DFT results

formula; space group; case; theory; remark; calculated energy band gap [eV]; measured
AgCd2AlO4; I-42m, #121; -; DFT-HSE06; -; 1.4; -
(110)-oriented La2ScAg surface; P4mm, #99; 15.1 Å slab; DFT-HSE06; -; 0.0; -
YSc2Ni3; -; (110) film, about 9 Å thick, with Hf for the outermost Sc; HISS; -; 0.0; -
(11-20)-oriented Pb2STe surface; R3m, #160; 6.4 Å slab; DFT-HSE06; -; 1.7; -
(11-20)-oriented KUF6 surface; R-3, #148; 3.8 Å slab; LDA+U; -; 4.1; -
Hg2Zn3Se3Te2; R3m, #160; -; DFT-r2SCAN; -; 0.0; -
(0001)-oriented Mo3InS3 surface; P63/m, #176; 4.4 Å slab; DFT-HSE06; -; 0.0; -
Sr2AlGeAs; P21/m; -; GW (G0W0@r2SCAN); -; 0.6; -
Mg2C3; C2/m; (010) surface, 11.6 Å film; DFT-HSE06; -; 2.5; -
Ga3Al2As5; I-4m2, #119; -; DFT-HSE06; -; 1.8; Al0.40Ga0.60As (alloy, F-43m): band gap 1.92 eV (film, 296 K, band-edge photoluminescence peak energy, composition by AES)
(11-20)-oriented MgZn2O3 surface; P-3m1, #164; 9.0 Å slab; HSE12; -; 2.8; MgZn2O3 (alloy, P63mc): band gap 3.99 eV (film, optical transmission)
RhPd5; P4/mmm; (110) surface, 5.8 Å film; DFT-HSE06; -; 0.0; -
(11-20)-oriented Au2AgCuIn surface; R3m, #160; 8.9 Å slab; DFT-HSE06; -; 0.0; -
Co4LiZnGe2; P4/mmm, #123; -; DFT-HSE06; -; 0.0; -
TaW4S8Se2; Cm, #8; -; optB88-vdW; -; 0.0; -
ZnLuGaSeTe3; P1; -; GAM; -; 0.7; -
Al2GeTe; I-42d, #122; -; DFT-r2SCAN; -; 1.4; -
Y2OBr2; C2/m, #12; -; r2SCAN+D3(BJ); doubtful: the gap is so narrow that the bands may be crossed or inverted; 0.1; -
Mn5Ir; P-62m; (10-10) surface, 7.6 Å film; DFT-PBEsol; -; 0.0; -
(101)-oriented W4Rh5Zn surface; P4/mmm, #123; 10.9 Å slab; DFT-PBEsol; -; 0.0; -
MgCdSSe; Pmn21; (100) surface, 10.4 Å film; sX-LDA; -; 2.7; -
Au5Zn2; C2/c; -; r2SCAN+SOC; -; 0.0; -
Nb2WS4Se2; Cm; sheet, 1 layer; HSE06+D3(BJ); -; 0.0; -
KLa2MnO5; Immm, #71; -; HISS; doubtful; 1.9; -
La8Bi2As3PTe2; C2/m, #12; -; DFT-r2SCAN; -; 0.0; -
(11-20)-oriented KIrS2 surface; P-3m1, #164; 3.7 Å slab; DFT-HSE06; -; 0.9; -
Sr4PbTe5; I4/mmm, #139; -; HSE12s; -; 1.8; -
SrPbCu4O6; C2/m; -; LAK; -; 0.0; -
Ca2Cu4SiGe; P-3m1; (10-10) surface, 10.6 Å film; DFT-HSE06; -; 0.0; -
Ti3SnO8; Immm; -; r2SCAN0; -; 4.5; -
MgGa2SiN4; I-42m; (100) surface, 11.4 Å film; N12; -; 0.2; -
Hg3ZnSe4; I-42m, #121; -; N12-SX; -; 0.3; -